According to HSE06+D3, C4H8N2O4 in C2/m, monoclinic (at 4 GPa) has a calculated smallest direct gap of 4.535 eV.
According to HSE06, Pb3P2Se6 in P-3, trigonal (+1% uniaxial strain along [1-100]) has a calculated smallest direct gap of 1.877 eV, an energy relative to the unstrained cell of 0.211 meV/atom and a uniaxial stress, positive in tension of 0.235 GPa.
According to HSE06+D3(BJ), C2H6Cl5TaTe in Cmc2_1, orthorhombic has a calculated smallest direct gap of 2.728 eV and a hole mass (harmonic mean over directions) of 1.704 m_e.
According to HSE06, Mg2LuSbO6 in R3, rhombohedral (on the lattice of Mg2ScSbO6) has a calculated smallest direct gap of 5.715 eV and a hole mass (harmonic mean over directions) of 2.655 m_e.
At the HSE06 level, potassium tetratitanate in C2/m, monoclinic (+2.4% uniaxial strain along [010], other dimensions held) shows a calculated smallest direct gap of 4.913 eV, an energy relative to the unstrained cell of 5.018 meV/atom and a uniaxial stress, positive in tension of 4.876 GPa. Experiment gives unstrained K2Ti4O9 (C2/m) a band gap of 3.54 eV (optical absorption edge).
At the HSE06 level, ordered CdS0.8Te0.2 in I-4, tetragonal shows a calculated smallest direct gap of 1.873 eV and a hole mass (harmonic mean over directions) of 0.378 m_e. In experiments on CdS0.8Te0.2 (alloy, wurtzite, P63mc), the optical gap is 2.0 eV (film, direct allowed transition, optical transmission).
According to evGW0@r2SCAN, CaGa2S4 in I422 has a calculated smallest direct gap of 4.930 eV. When CaGa2S4 (orthorhombic, Fddd) is measured, the band gap is 4.2 eV.
At the DD-PBE0 level, Ba2Zn4Si3GeO14 in Pm shows a calculated smallest direct gap of 6.631 eV.
According to PBEsol, Cd3HgSe4 in Pm (-2.4% biaxial strain in the (100) plane) (remark: doubtful: the gap is so narrow that the bands may be crossed or inverted) has a calculated smallest direct gap of 0.079 eV.
At the HSE06 level, CsHgInCl6 in P312 shows a calculated smallest direct gap of 4.197 eV, a shear modulus (Hill average) of 4.54 GPa, a Young's modulus (Hill average) of 12.60 GPa, an elastic constant C11 of 30.13 GPa, an elastic constant C12 of 19.40 GPa and an elastic constant C13 of 13.90 GPa.
According to EV93, the scandium bismuth oxide Sc2Bi4O9 in C2/m, monoclinic has a calculated smallest direct gap of 1.771 eV.
At the WC level, Cu3P in Pm-3m shows a calculated smallest direct gap of 0.452 eV.